Simulation summary

formula  space group  system  theory  computed VBM–CBM gap [eV]  expt.
ordered Ge<sub>0.5</sub>Si<sub>0.5</sub>O<sub>2</sub>  P-42<sub>1</sub>m, no. 113  (100) slab, thickness t = 4.4 Å  GGA-PBEsol  3.69  -
Al<sub>2</sub>Ga<sub>4</sub>P<sub>2</sub>As<sub>3</sub>Sb  Cm, no. 8  -  GW (G₀W₀@PBE)  1.20  -
copper tin oxide CuSnO<sub>2</sub>  P4mm, no. 99  -  PBE+U+D3(BJ)  0.00  -
boron nitride  P-6m2, no. 187  2D form, 3L  revPBE  4.48  BN (P-6m2): optical gap 6.1 eV (film, 1 layer, 10 K, deep-UV reflectance and photoluminescence)